Compound  Space group  Case  Functional  Remark  Volume [Å3/atom]  observed
orthorhombic GaCl  Cmcm  ε_[001] = +0.8%, uniaxial  PET-OMat-S+D3(BJ) (machine-learned potential)  doubtful: it relaxed to a cell whose proportions differ from the given one's by over 8%  26.5  -
rhombohedral ordered ZnS0.4Se0.4Te0.2  R3m  -  SG4  -  22.1  -
hexagonal BCl3  P63/m  under 3 GPa pressure  r²SCAN+D3(BJ)  -  20.8  BCl3 (P63/m) at ambient pressure: volume 26.21 Å³/atom (diffraction)
HfSiC2  P63mc  -  PBEsol  -  13.0  -
cubic BaSrAuSb  F-43m  -  TM  -  31.9  -
monoclinic ordered CsLiCdTe0.5Se1.5  C2  -  PET-OMat-S (machine-learned potential)  -  31.2  -
D03 Fe3Ga  -  under 6 GPa pressure  r²SCAN  -  11.8  Fe3Ga (Pm-3m) at ambient pressure: volume 12.67 Å³/atom (diffraction)
CsCl-type LuPd  -  -  r²SCAN  -  20.0  volume 19.91 Å³/atom (diffraction)
orthorhombic In3Ga3PAs5  Pmm2  -  HISS+SOC  -  24.6  -
monoclinic Li2LaYSe4  P2/m  -  PET-MAD-S 1.6 (machine-learned potential)  -  24.5  -
Li2KI3  P-4m2  at 4 GPa  PBEsol  -  28.3  -
orthorhombic La2RhAu  Amm2  -  PET-MAD-S 1.6 (machine-learned potential)  -  25.4  -
orthorhombic In2AlAs2N  Imm2  -  LDA  -  20.8  -
trigonal HfZrTiSe6  P312  -  HSE06+D3(BJ)  -  22.6  -
tetragonal CrFe2Pd2  I4/mmm  -  r²SCAN  doubtful  13.7  -
tetragonal ordered AlAs0.5Sb0.5  P-4m2  ε_[110] = -0.5%, uniaxial  PBEsol+D3(BJ)  -  25.1  -
antiperovskite Sr3SnO  Pm-3m  biaxially strained by -1.2% in the (001) plane  r²SCAN+SOC  -  26.8  -
trigonal ordered In0.5Al0.5P0.5As0.5  P3m1  -  GFN1-xTB (tight binding)  -  23.7  -
MgLiCuSnS4  I-4  +3% biaxial strain in the (001) plane  rev-vdW-DF2  -  22.3  -
cubic ordered TiGa0.5Al0.5  Fm-3m  -  HSE06  -  15.7  -
wolframite-type ScTaO4  -  -  LDA  -  11.3  -
Ag2CdSnSe4  I-42m  -  PET-MAD-S 1.6 (machine-learned potential)  -  28.0  -
tetragonal WZrTa2Ge2  I4mm  -  PET-MAD-S 1.6 (machine-learned potential)  -  17.4  -
orthorhombic ordered Rb0.5K0.5Sr0.75Ca0.25P  Fmm2  -  r²SCAN+D3(BJ)  -  34.8  -
tetragonal ordered Sc0.875In0.125N  P4/mmm  -  PBE0  -  11.5  -
Cu2IrAg  Pmmm  -  optB88-vdW  -  14.2  -
scheelite-type BaWO4  -  -  HSE06  -  17.0  -
chalcopyrite CuGaTe2  I-42d  -  optB88-vdW  -  29.0  -
cubic CrPdNi4  F-43m  -  PET-OMat-S (machine-learned potential)  not the ground state  12.0  -
CdScSbTe  R3m  -  LDA  -  33.6  -
monoclinic MgSiPAs  Cc  -  rMS-RPBEl  -  22.6  -
stannite Cu2HgSnSe4  I-42m  -  PET-OMat-S (machine-learned potential)  -  25.5  volume 24.25 Å³/atom (diffraction)